{"compound": "BaSrPt2Ge6", "space_group": "#38", "system": "under uniaxial strain of -1% in the [001] direction", "method": "SOGGA", "density of electronic states g(E) within roughly 0.2 eV on either side of the Fermi level [states/eV per atom]": 0.317}
{"compound": "In3AlGa3SbAs6", "space_group": "#8", "method": "DFT-PBEsol", "formation enthalpy [eV atom⁻¹]": -0.23}
{"compound": "BaNi2P2", "space_group": "#139", "system": "ε_biax = +3.6% in the (001) plane, all other strains zero", "method": "DFT-r2SCAN", "lowest zone-center optical phonon frequency (negative if imaginary) [cm^-1]": 53.07}
{"compound": "Cu3O", "space_group": "P-31m", "system": "at 12 GPa", "method": "DFT-PBEsol", "lowest zone-center optical phonon frequency (negative if imaginary) [cm^-1]": 108.8}
{"compound": "Y2Sc6N", "space_group": "#225", "method": "DFT-PBEsol", "Hill-averaged Poisson ratio": 0.371}
{"compound": "Li2CaMgBr4Cl2", "space_group": "#1", "method": "DFT (LDA)", "V/N [Å3/atom]": 22.8}
{"compound": "SnCSi6", "space_group": "#8", "method": "DFT-HSE06", "formation enthalpy [eV atom⁻¹]": 0.31}
{"compound": "Ni5Si", "space_group": "#65", "method": "DFT-PBEsol", "calculated Eg [eV]": 0.00}
{"compound": "In2AlP2As", "space_group": "P3m1", "system": "-4.5% biaxial strain in the (0001) plane, other dimensions held", "method": "DFT-PBEsol", "elastic strain energy [meV atom⁻¹]": 57.45, "mean in-plane stress σ∥ (positive = tensile) [GPa]": -9.119}
{"compound": "Ba2MgInAu4Zn4", "space_group": "#12", "method": "DFT-PBEsol", "formation enthalpy [eV atom⁻¹]": -0.46}
{"compound": "SrMg2ZnGa", "space_group": "#107", "method": "DFT-r2SCAN", "calculated Eg [eV]": 0.00}
{"compound": "PbCd2SeTe2", "space_group": "#8", "system": "under uniaxial strain of +0.75% in the [010] direction", "method": "DFT-r2SCAN", "V/N [Å3/atom]": 36.5}
{"compound": "HfTa3Nb4", "space_group": "#123", "method": "DFT-PBEsol", "V/N [Å3/atom]": 18.0}
{"compound": "Rb2CsTeH", "space_group": "#123", "method": "DFT-HSE06", "calculated lowest direct band-gap energy E_dir [eV]": 3.128}
{"compound": "ZnGaAlS2O2", "space_group": "#5", "system": "(001) in-plane biaxial strain of -2%", "method": "DFT (LDA)", "elastic strain energy [meV atom⁻¹]": 7.559, "mean in-plane stress σ∥ (positive = tensile) [GPa]": -3.928}
{"compound": "CsAlS2", "space_group": "#15", "system": "[010] axis strained by +2.4%, remaining dimensions unchanged", "method": "DFT-PBEsol", "elastic strain energy [meV atom⁻¹]": 1.192, "σ (uniaxial, tension positive) [GPa]": 0.510}
{"compound": "AlB2-type CrB2", "lab value": "ordered moment 0.5 μB (hexagonal C32 (AlB2-type), single crystal, for Cr, neutron scattering)", "method": "DFT-PBEsol", "density of electronic states g(E) within roughly 0.2 eV on either side of the Fermi level [states/eV per atom]": 0.862, "avg. Fermi velocity vF [10⁵ m/s]": 2.708, "DOS spin polarization near EF [%]": 56.24, "largest atomic spin magnetic moment [μ_B]": 0.544}
{"compound": "Sc4Al3N7", "space_group": "#160", "method": "PET-OMat-S (machine-learned potential)", "remark": "without LO-TO splitting", "ω_max(Γ) [cm^-1]": 710}
{"compound": "GeTe", "space_group": "#36", "method": "SCAN+rVV10", "density of electronic states g(E) within roughly 0.2 eV on either side of the Fermi level [states/eV per atom]": 0.194, "avg. Fermi velocity vF [10⁵ m/s]": 5.380}
{"compound": "In2Ga3N3Bi2", "space_group": "#160", "method": "DFT-PBEsol", "formation enthalpy [eV atom⁻¹]": -0.08}
{"compound": "wurtzite-derived Zn2PN3", "system": "under uniaxial strain of -1% in the [100] direction", "method": "DFT (LDA)", "V/N [Å3/atom]": 10.1}
{"compound": "Sc2Se3", "space_group": "#71", "system": "under uniaxial strain of +1% in the [010] direction", "lab value": "unstrained Sc2Se3 (Fddd): band gap 2.13 eV", "method": "revM06", "calculated lowest direct band-gap energy E_dir [eV]": 3.846}
{"compound": "HfTaMo2", "space_group": "#123", "method": "DFT-r2SCAN", "V/N [Å3/atom]": 17.4}
{"compound": "Cs2PdTe2", "space_group": "#71", "method": "DFT-PBEsol", "formation enthalpy [eV atom⁻¹]": -0.80}
{"compound": "TiRh5", "space_group": "#65", "system": "under uniaxial strain of -2% in the [001] direction", "method": "DFT-r2SCAN", "density of electronic states g(E) within roughly 0.2 eV on either side of the Fermi level [states/eV per atom]": 1.025, "elastic strain energy [meV atom⁻¹]": 4.641, "σ (uniaxial, tension positive) [GPa]": -5.303}
{"compound": "CaNiGa2", "space_group": "Cmcm", "system": "on the lattice of CaZnGa2", "method": "DFT-PBEsol", "EPC constant λ": 0.572, "electron mean free path at 300 K [nm]": 4.742}
{"compound": "Pd5SnSe2", "space_group": "I4/mmm", "system": "-3% biaxial strain in the (001) plane", "method": "r2SCAN+D3(BJ)-ATM", "V/N [Å3/atom]": 17.6}
{"compound": "Mg3Pt6CoNi2", "space_group": "#12", "method": "MACE-MPA-0 (machine-learned potential)", "aggregate shear-wave velocity VS [km s⁻¹]": 2.316, "θD^el [K]": 316.3}
{"compound": "SnSe", "space_group": "#156", "lab value": "SnSe (SOL-B): formation enthalpy -22.6 kcal/mol (298 K)", "method": "PET-OMAD-S (machine-learned potential)", "remark": "doubtful: it includes the strain energy of another functional's geometry", "formation enthalpy [eV atom⁻¹]": -0.34}
{"compound": "MAX-phase Mo2GaC", "system": "under uniaxial strain of -2% in the [1-100] direction", "method": "PET-OMat-S (machine-learned potential)", "remark": "without LO-TO splitting", "ω_max(Γ) [cm^-1]": 604}
{"compound": "AuCuAl", "space_group": "Ama2", "method": "DFT-r2SCAN", "density of electronic states g(E) within roughly 0.2 eV on either side of the Fermi level [states/eV per atom]": 0.258, "unscreened plasma energy averaged over polarisation directions [eV]": 7.419, "⟨ρλ⟩ (orientational average) [10⁻¹⁶ Ω m²]": 9.914}
{"compound": "SrCo2In2", "space_group": "#139", "method": "DFT-HSE06", "formation enthalpy [eV atom⁻¹]": 0.33}